First-principles data

the mercury zinc sulfide HgZnS2 in P63mc was studied in PBE, where its heat of formation equals -0.47 eV per atom.
the titanium tantalum oxide TiTaO4 in Cmmm was studied in RPBE, where its net magnetic moment μ equals 0.13 μB/atom.
NiCu8Al3 intermetallic in I-4m2 (at the lattice parameters of NiCu8Sn3) was studied in PBEsol, where its average nearest-neighbor distance ⟨dNN⟩ equals 2.586 Å and its d_avg (Al site to first-shell neighbours) equals 2.745 Å.
Ta3Cr2Ga6 intermetallic in Pmmn was studied in PBE, where its heat of formation equals -0.11 eV per atom.
Within PBE, Nb4CN3 in Imm2 (uniaxial strain ∥ [010]: +3.6%) is found to have a DOS near EF (about ±0.2 eV) of 0.407 states/eV per atom.
cubic BaZrO3 in Pm-3m (+1% isotropic strain within the (111) plane) was studied in GLLB-SC, where its computed band gap equals 5.97 eV. As measured, unstrained BaZrO3 (Pm-3m) has a band gap of 4.93 eV (powder, diffuse reflectance).
Within PBE, half-Heusler ZrCoBi (uniaxial strain ∥ [001]: -1.5%) is found to have a lowest zone-center optical phonon frequency (negative if imaginary) of 169.3 cm⁻¹.
Within r2SCAN, the barium strontium zirconium oxide BaSrZr2O6 in Amm2 is found to have a computed band gap of 3.81 eV.
Within PET-OMAD-S (machine-learned potential), the hafnium titanium silicide HfTi3Si8 in Amm2 is found to have a mean atomic volume of 14.4 Å³ per atom.
NaMgAlO3 in C2/c was studied in PBEsol, where its mean atomic volume equals 11.3 Å³ per atom.
Within CHGNet 0.3.0 (machine-learned potential), TaNbV2O10 in Pm is found to have a mean atomic volume of 13.6 Å³ per atom.
Co4SiGe3 in R3 ((0001) biaxial strain, ε∥ = +3%, ε⊥ = 0) was studied in PBEsol, where its computed band gap equals 0.00 eV.
Within RPBE, the lead hafnium ruthenium oxide Pb2HfRuO6 in P4mm (under an applied pressure of 10 GPa) is found to have a net magnetic moment μ of 0.15 μB/atom.
Within WC, the gallium aluminum nitride GaAl3N4 in P-43m ((001) biaxial strain, ε∥ = +2%, ε⊥ = 0) is found to have a strain energy of 10.89 meV per atom and an average in-plane stress (tensile positive) of 8.077 GPa.
Zr4Ti2NbMoSi8 in Cm was studied in PBE, where its minimum first-shell coordination distance d_min of Mo equals 2.654 Å and its largest Mo–ligand distance in the first coordination shell equals 2.784 Å.
Within PBE, the lead mercury sulfide PbHg4S5 in Imm2 is found to have a me* of 0.54 m_e.
the gallium aluminum phosphide GaAlP2 in P3m1 (ordered, space group P3m1, 25% unlike pairs) was studied in RPBE, where its mean atomic volume equals 21.6 Å³ per atom.
Within PET-OMAD-S (machine-learned potential), the hafnium tin selenide HfSnSe4 in Imma is found to have a heat of formation of -0.79 eV per atom.
Within PBE, SnGe3HfSiN8 in Pm is found to have a cell parameter a of 8.174 Å, a lattice parameter b of 3.194 Å, a c of 8.414 Å, a ρ_calc of 5.654 g/cc, an average nearest-neighbor distance ⟨dNN⟩ of 1.863 Å and a conventional unit-cell parameter β of 118.8 °.
Within PBE+D3(BJ), HfSSe in C2/m (under an applied pressure of 1.5 GPa) (remark: without LO-TO splitting) is found to have a top zone-centre optical mode of 314 cm⁻¹.
Within LDA, Ge7C in R3 is found to have a ρ_calc of 6.075 g/cc, an average nearest-neighbor distance ⟨dNN⟩ of 2.166 Å, a cell parameter a of 9.125 Å, a c of 5.918 Å and a mean distance d_avg of the 4 nearest atoms from the C site of 2.038 Å.
Within PET-OMat-S (machine-learned potential), Na3Hg intermetallic in I4/mmm is found to have a mean atomic volume of 29.6 Å³ per atom.
Mn2Fe2CoNi3 intermetallic in P4mm was studied in PET-OMat-S (machine-learned potential), where its elastic constant C44 equals 127.5 GPa, its Poisson's ratio (Voigt–Reuss–Hill average) equals 0.212, its polycrystalline longitudinal sound velocity equals 5.214 km/s, its vt (polycrystal) equals 3.153 km/s and its elastic-constant Debye temperature TD equals 464.9 K.
Within r2SCAN, the tungsten germanide WGe2 in I4/mmm (under an applied pressure of 4.5 GPa) (remark: without LO-TO splitting) is found to have a top zone-centre optical mode of 282 cm⁻¹.
La2MoN2O2 in P-6m2 (under an applied pressure of 10 GPa) was studied in PBE, where its mean atomic volume equals 14.5 Å³ per atom.
Within r2SCAN, beta-V2N in P-31m (remark: doubtful: it includes the strain energy of another functional's geometry) is found to have a heat of formation of -1.10 eV per atom. When it is measured, the formation enthalpy is -264.5 kJ/mol (298 K).
Within MACE-MPA-0 (machine-learned potential), the gallium aluminum antimonide Ga3Al2Sb5 in R3m (uniaxial strain ∥ [11-20]: +1.5%) is found to have a mean atomic volume of 30.0 Å³ per atom.
Within MACE-MPA-0 (machine-learned potential), Pd3Au3In2 intermetallic in R-3m is found to have a lowest zone-center optical phonon frequency (negative if imaginary) of 42.88 cm⁻¹.
the magnesium cadmium telluride MgCd5Te6 in P3m1 was studied in PBEsol, where its computed band gap equals 0.85 eV.
B1 BaSe was studied in MACE-MPA-0 (machine-learned potential), where its heat of formation equals -2.05 eV per atom. When it is measured, the formation enthalpy is -89 kcal/mol, or -1.93 eV/atom (298.15 K).
Fe2PtPd intermetallic in I4/mmm was studied in LDA, where its DOS near EF (about ±0.2 eV) equals 0.661 states/eV per atom, its average Fermi velocity equals 4.384 10⁵ m/s, its spin polarization around the Fermi energy equals -42.03 % and its largest atomic spin magnetic moment equals 2.760 μB.
β-H2CdO2 ((0001) biaxial strain, ε∥ = +1%, ε⊥ = 0) was studied in WC, where its computed band gap equals 1.53 eV. Measurements on H2CdO2 (P-3m1) find a band gap of 4.45 eV (nanostructure, 40 nm, optical absorption).